First-principles data

[DFT-LDA] Mn2P2S3Se3 (R3): largest spin moment on one atom = 4.027 μB; vs experimental value: MnPS1.5Se1.5 (alloy, layered rhombohedral, MnPSe3 type, R-3): ordered moment 4.37 μB (for Mn, 15 K, neutron magnetic PDF)
[GGA-PBE] In3GaSbP3 (R3m), -1% biaxial strain in the (0001) plane: calculated smallest direct gap = 0.191 eV
[PBEsol+D3(BJ)] ordered In₀.₅Ga₀.₅N (#156): volume = 13 Å³/atom
[GGA-PBEsol] ScInGa2O6 (R3), -3.6% uniaxial strain along [1-100]: energy relative to the unstrained cell = 10.38 meV/atom, uniaxial stress, positive in tension = -8.308 GPa